According to DFT (LDA), intermetallic Ru$_{3}$Co$_{2}$Ni [P4/mmm, #123] (remark: doubtful: it includes the strain energy of another functional's geometry) has a heat of formation of 0.4 eV atom⁻¹.
According to DFT-PBEsol, IrCS$_{4}$ [P2$_{1}$/c, #14] (ε_[100] = -0.75%, uniaxial) has a longest center-to-vertex distance in the C coordination polyhedron of 1.572 Å and a strain averaged over the two transverse directions of 0.078 %.
According to PBE+D3(BJ), Ti2S3Se [P3m1] has a lattice parameter along the a axis of 3.385 Å, a cell length c of 11.60 Å, a mass density of 3.907 g/cm^3, an average nearest-neighbour interatomic distance of 2.430 Å, a shortest S–neighbor distance in the first coordination shell of 2.390 Å and a longest center-to-vertex distance in the S coordination polyhedron of 2.420 Å.
According to DFT-r2SCAN, NbSiAs [P4/nmm, #129] has a near-Fermi-level density of states (DOS, window half-width ≈ 0.2 eV) of 0.183 states/eV per atom.
At the DFT-PBEsol level, the cadmium copper zinc telluride CdCuZnTe$_{3}$ [Imm2, #44] shows a lattice parameter along the a axis of 4.276 Å, a b-axis length of 4.308 Å, a cell length c of 18.58 Å, a mass density of 6.056 g/cm^3, an average nearest-neighbour interatomic distance of 2.607 Å and a shortest Cd–neighbor distance in the first coordination shell of 2.784 Å.
At the AM05 level, Sr2ZrNbO6 [P4/mmm] (on the lattice of Sr2ZrMnO6) shows a near-Fermi-level density of states (DOS, window half-width ≈ 0.2 eV) of 0.169 states/eV per atom.
According to PET-OMAD-S+D3(BJ) (machine-learned potential), Sc2Te2ClI [P3m1] has a mean atomic volume of 27 Å^3/atom.
According to PET-OMat-S+D3(BJ) (machine-learned potential), Cd$_{4}$TeSe$_{2}$S [P$\bar{4}$2m, #111] has an elastic stiffness c44 of 19.69 GPa, a Voigt-Reuss-Hill Poisson ratio ν$_{VRH}$ of 0.375, a longitudinal sound speed in the polycrystalline material of 3.475 km s⁻¹, a polycrystalline shear wave velocity of 1.554 km s⁻¹ and a θ$_{D}$ from the mean sound velocity of 169.5 K.
According to DFT-PBEsol, Pb2CoZnS4 [P4/mmm] (at 3 GPa) has a lattice parameter along the a axis of 4.370 Å, a cell length c of 9.503 Å, a mass density of 6.102 g/cm^3, an average nearest-neighbour interatomic distance of 2.338 Å, a shortest Zn–neighbor distance in the first coordination shell of 2.110 Å and a longest center-to-vertex distance in the Zn coordination polyhedron of 2.110 Å.
According to PBE+D3(BJ), W$_{2}$O$_{3}$S$_{3}$ [Cmm2, #35] (ε_[010] = +1%, uniaxial) (remark: doubtful) has a lattice parameter along the a axis of 7.223 Å, a cell length c of 5.338 Å, a shortest W–neighbor distance in the first coordination shell of 1.710 Å and a strain averaged over the two transverse directions of -1.241 %.
According to revPBE, intermetallic LiMgAuSn [F$\bar{4}$3m, #216] has a near-Fermi-level density of states (DOS, window half-width ≈ 0.2 eV) of 0.198 states/eV per atom and a mean Fermi speed of 8.327 10⁵ m/s.
At the MACE-MPA-0 (machine-learned potential) level, intermetallic Fe$_{2}$CuNi [P3m1, #156] shows an isotropic shear modulus μ (Hill approximation) of 47.53 GPa, a VRH Young's modulus of 128.2 GPa, an elastic stiffness c11 of 212.0 GPa, an elastic stiffness c12 of 129.2 GPa, an elastic stiffness c13 of 79.21 GPa and an elastic stiffness c33 of 267.3 GPa.
According to DFT-PBE, Cs2TaBiS6 [Fm-3m] has a heat of formation of -0.7 eV atom⁻¹.
According to DFT-PBEsol, K6Si2O7 [P21/c] (+2.4% uniaxial strain along [010]) has an electron band mass of 0.47 m₀.
According to DFT-r2SCAN, WMg$_{6}$SO$_{12}$ [R$\bar{3}$, #148] (remark: doubtful) has a harmonic mean of the directional hole effective masses of 4.960 m₀.
According to DFT-PBE, the molybdenum chromium nitride Mo$_{3}$CrN$_{4}$ [P2/m, #10] has a total magnetic moment per atom of 0.0 μ_B/atom.
According to DFT-PBEsol, a two-dimensional crystal of neodymium lanthanum selenide NdLaSe$_{6}$ has a theoretical band gap of 0.0 eV.
According to rev-vdW-DF2, Pt$_{2}$SnSb$_{2}$Te$_{6}$ [R3m, #160] has a mean atomic volume of 28 Å^3/atom.
According to DFT-r2SCAN, NaAg2BiTe4 [I-42m] (remark: doubtful: it includes the strain energy of another functional's geometry) has a heat of formation of -0.2 eV atom⁻¹.
According to PBEsol+D3(BJ), AsAlO$_{3}$ [R3m, #160] has a θ$_{D}$ from the mean sound velocity of 549.5 K.
According to DFT-PBE, sinoite (disilicon dinitride oxide) has a mean atomic volume of 12 Å^3/atom. In the lab, it shows a volume of 11.76 Å³/atom (diffraction).
According to DFT (LDA), a two-dimensional crystal of W$_{2}$Sn$_{2}$S$_{4}$Te$_{3}$Se has a near-Fermi-level density of states (DOS, window half-width ≈ 0.2 eV) of 0.366 states/eV per atom.
At the DFT-PBE level, monoclinic copper(II) fluoride [P2$_{1}$/c, #14] (remark: not the ground state) shows a mean atomic volume of 12 Å^3/atom. When it is measured, the volume is 11.45 Å³/atom (diffraction).
At the WC level, the lithium carbide LiC$_{6}$ [P6/mmm, #191] shows a theoretical band gap of 0.0 eV. In the lab, it shows a band gap of 0 eV (a metal, no gap).
According to DFT-PBE, intermetallic Fe$_{5}$Co$_{3}$ [Cmmm, #65] (-1.5% equibiaxial strain in (001)) has a lattice parameter along the a axis of 2.788 Å, a b-axis length of 3.976 Å, a cell length c of 16.22 Å, a mass density of 8.425 g/cm^3, an average nearest-neighbour interatomic distance of 2.428 Å and a shortest Fe–neighbor distance in the first coordination shell of 2.428 Å.
At the DFT-PBE level, In3ClBr2 [P-6m2] shows a heat of formation of -0.8 eV atom⁻¹.
According to DFT-PBE, cubic HfO2 [Fm-3m] has a relative energy vs. the P21/c polymorph of 90.42 meV per atom.
At the SevenNet-l3i5 (machine-learned potential) level, the silver chromium zirconium telluride AgCrZrTe$_{4}$ [P2/m, #10] (remark: without LO-TO splitting) shows a maximum zone-center phonon frequency (no LO-TO splitting) of 204 cm^-1.
According to LAK, InB5As2Sb4 [P3m1] has a theoretical band gap of 0.0 eV.
According to AM05, a two-dimensional crystal of niobium disulfide (NbS$_{2}$) (constrained to the NbSe$_{2}$ lattice) has a lowest zone-center optical phonon frequency (negative if imaginary) of 189.3 cm^-1.
At the DFT-r2SCAN level, the barium strontium zirconium oxide Ba$_{2}$SrZr$_{3}$O$_{9}$ [Pmm2, #25] shows an electron band mass of 0.52 m₀.
At the GFN1-xTB (tight binding) level, InGa2P3 [Imm2] shows an isotropic shear modulus μ (Hill approximation) of 35.56 GPa, a VRH Young's modulus of 91.53 GPa, a Voigt-Reuss-Hill Poisson ratio ν$_{VRH}$ of 0.287, a calculated Vickers hardness (empirical relation) of 5.370 GPa, a longitudinal sound speed in the polycrystalline material of 5.383 km s⁻¹ and a polycrystalline shear wave velocity of 2.942 km s⁻¹.